{"formula": "Li(NH3)Cl", "sg": "Pmn21", "xc": "r2SCAN+rVV10", "crystal density [g/cc]": 1.38, "energy above the convex hull of competing phases [meV atom⁻¹]": -20, "cohesive energy per atom [eV per atom]": 3.43}
{"formula": "lanthanum europium aluminum oxide LaEuAl2O6", "sg": "R32", "xc": "PBE", "maximum atomic magnetic moment μ_max [Bohr magnetons]": 6.12, "magnetic polarization J [T]": 0.64, "unsigned degree of spin polarisation at EF [%]": 100, "magnetic energy difference ΔE = E_other − EFM (lowest-energy other order) [meV per magnetic atom]": 55}
{"formula": "Sn2GeO6", "sg": "P4_2/mnm", "xc": "PBE", "shear modulus G [GPa]": 93.7, "elastic modulus [GPa]": 240}
{"formula": "NaB3O5", "sg": "P2_1", "xc": "r2SCAN", "mean atomic volume [A^3/atom]": 9.8, "experimental value": "NaB3O5 (P21/c): volume = 11.12 Å³/atom (diffraction)"}
{"formula": "barium lutetium zinc oxide BaLu2ZnO5", "sg": "I4/mcm", "xc": "DD-r2SCANH with spin-orbit coupling", "calculated band-gap energy [eV]": 5.97}
{"formula": "calcium neptunium oxide CaNpO4", "sg": "R-3m", "xc": "PBE", "crystal density [g/cc]": 7.36, "energy above the convex hull of competing phases [meV atom⁻¹]": -8, "cohesive energy per atom [eV per atom]": 6.19, "density of states at the Fermi level [per eV per atom]": 0.88}
{"formula": "iron vanadium oxide FeVO4", "sg": "P2_1/c", "xc": "r2SCAN+U", "maximum atomic magnetic moment μ_max [Bohr magnetons]": 3.86, "magnetic polarization J [T]": 0.00, "magnetic energy difference ΔE = E_other − EFM (lowest-energy other order) [meV per magnetic atom]": -14, "experimental value": "FeVO4 (P-1): ordered moment = 4.51 μB (for Fe, the largest of three sites, along the ellipse's major axis, at 2 K, by neutron diffraction)"}
{"formula": "titanium vanadium oxide TiVO4", "sg": "Pnc2", "xc": "r2SCAN", "maximum atomic magnetic moment μ_max [Bohr magnetons]": 0.81, "magnetic polarization J [T]": 0.20, "magnetic energy difference ΔE = E_other − EFM (lowest-energy other order) [meV per magnetic atom]": 5}
{"formula": "MnSO4", "sg": "Cmcm", "xc": "r2SCAN+U", "calculated Eg^dir [eV]": 5.23}
{"formula": "Ni6BP2", "sg": "P-62m", "xc": "r2SCAN", "mean atomic volume [A^3/atom]": 10.0}
{"formula": "brownmillerite-type Sr2MnGaO5", "xc": "r2SCAN", "calculated Eg^dir [eV]": 1.41}
{"formula": "Ce3CuZn2Al3", "sg": "P-62m", "xc": "PBE", "mean atomic volume [A^3/atom]": 20.9}
{"formula": "rubidium copper tantalum sulfide Rb2CuTaS4", "sg": "Fddd", "xc": "HSE06", "calculated band-gap energy [eV]": 2.97}
{"formula": "La2CdAl3 intermetallic", "sg": "R-3m", "xc": "PBEsol, at 300 K with vibrations", "PBEsol volume at 300 K including vibrational effects [A^3/atom]": 22.80}
{"formula": "scandium titanium sulfide ScTi3S6", "sg": "R3", "xc": "a learned potential, which relaxed it where DFT didn't", "equilibrium volume predicted by a machine-learned interatomic potential [A^3/atom]": 18.21, "formation energy ΔEf predicted by a machine-learned interatomic potential (MLIP) for its own relaxed structure [eV per atom]": -1.657, "distance to the convex hull for the structure optimised solely with a machine-learnt potential [meV atom⁻¹]": 68}
{"formula": "radium telluride RaTe", "sg": "Fm-3m", "xc": "r2SCAN", "crystal density [g/cc]": 6.13, "energy above the convex hull of competing phases [meV atom⁻¹]": -299, "cohesive energy per atom [eV per atom]": 3.87}
{"formula": "lithium copper sulfide LiCuS", "sg": "R3", "xc": "HSE06", "mean atomic volume [A^3/atom]": 15.3}
{"formula": "CaLaAg2", "sg": "Fm-3m", "xc": "r2SCAN", "total magnetic moment per atom [μB per atom]": 0.00}
{"formula": "lithium europium copper antimonide LiEu2CuSb2", "sg": "P-6m2", "xc": "r2SCAN", "E_form [eV per atom]": -0.95}
{"formula": "lutetium cadmium sulfide Lu2CdS4", "sg": "Fd-3m", "xc": "r2SCAN+rVV10", "mean atomic volume [A^3/atom]": 23.9, "experimental value": "volume = 23.41 Å³/atom (diffraction)"}
{"formula": "BOF", "sg": "Pmc2_1", "xc": "r2SCAN+D4", "mean atomic volume [A^3/atom]": 10.5}
{"formula": "ZnGe5As2", "sg": "P-4m2", "xc": "r2SCAN+rVV10", "total magnetic moment per atom [μB per atom]": 0.00}
{"formula": "Hf2W2SiH5", "sg": "P4/nmm", "xc": "r2SCAN", "E_form [eV per atom]": -0.32}
{"formula": "lithium lanthanum arsenide Li3LaAs2", "sg": "P-3m1", "xc": "r2SCAN", "E_form [eV per atom]": -1.18}